First-principles data

[WC] YSi2 (P6/mmm), (11-20) surface, 10.2 Å film: WF = 3.7 eV; vs lab value: YSi2 (phase not stated): work function = 3.26 eV
[GGA-PBE] orthorhombic C1 Si5(100) surface (Imm2), 7.1 Å thick layer: WF = 4.9 eV
[GGA-PBEsol] orthorhombic C1 K1 O2(010) surface (Pbam), 16.6 Å thick layer: WF = 3.9 eV
[GGA-PBE] FeSi-type RuSi(001) surface, 16.6 Å thick layer: WF = 4.7 eV
[GGA-PBE] PtCu4 (Immm), (001) surface, 19.7 Å film: WF = 4.4 eV
[r2SCAN meta-GGA] tin oxide (SnO2), phosphorus-for-oxygen substitution (P_{O}) in a sheet, x_P = 12.5% (remark: doubtful: the cells may be in different spin or electronic states, so their differences needn't come from the stated change): WF = 6.8 eV
[GGA-PBE] Mn2AlB2 MAB phase(100) surface, 8.7 Å thick layer: WF = 4.5 eV
[GGA-PBEsol] orthorhombic Mg2LaNi intermetallic (Cmcm), (001)-oriented surface, 16.5 Å thick layer: WF = 3.3 eV
[GGA-PBEsol] WCrSi4 (C2/m), (100) surface, 7.7 Å film (remark: doubtful): WF = 4.4 eV
[rev-vdW-DF2] Pd2Au3 (C2/m), (100) surface, 4.0 Å film: WF = 5.4 eV
[GGA-PBEsol] monoclinic Fe3PtNi2 intermetallic (C2/m), (100)-oriented surface, 15.3 Å thick layer: WF = 4.3 eV
[GGA-PBE] MnP-type CrP(100) surface, 10.6 Å thick layer (remark: doubtful): WF = 4.9 eV
[DFT-LDA] monoclinic hafnium zirconium niobium sulfide (Hf2ZrNb2S10) (Cm), 2D sheet, 1L nanosheet: WF = 6.0 eV
[rev-vdW-DF2] Br1 O1 V1, 2D sheet: WF = 5.1 eV
[GGA-PBEsol] cubic titanium silicide (TiSi) (Fm-3m), (110)-oriented surface, 7.1 Å thick layer: WF = 4.5 eV
[r2SCAN meta-GGA] rhombohedral C (R-3m), 2D sheet, 1L nanosheet (remark: doubtful): WF = 4.3 eV; vs lab value: C (P63/mmc): work function = 4.8 eV (film, 7 layers, Kelvin probe force microscopy in ultra-high vacuum)
[GGA-PBEsol] ZrVP (Pnma), (100) surface, 9.8 Å film: WF = 4.6 eV
[WC] zirconium silicide (ZrSi), (010) surface slab, ca. 8 Å thick, outermost silicon exchanged for aluminum: WF = 4.0 eV
[GGA-PBEsol] trigonal tantalum niobium nitride (TaNbN) (P3m1), (11-20)-oriented surface, 7.7 Å thick layer: WF = 3.7 eV
[rev-vdW-DF2] Fe2PCl (P4mm), sheet, 2 layers (remark: doubtful): WF = 5.6 eV
[PBE+D3(BJ)] O1-CoO2 (P-3m1), sheet, 2 layers: WF = 7.6 eV
[RPBE+SOC] Zr, (10-11) surface slab, ~10 Å thick: WF = 3.7 eV
[GGA-PBE] CdI2-type FeBr2, 2D sheet, 4-layer slab: WF = 4.9 eV
[optB88-vdW] cubic Li2AuGa intermetallic (F-43m), (110)-oriented surface, 8.7 Å thick layer: WF = 4.1 eV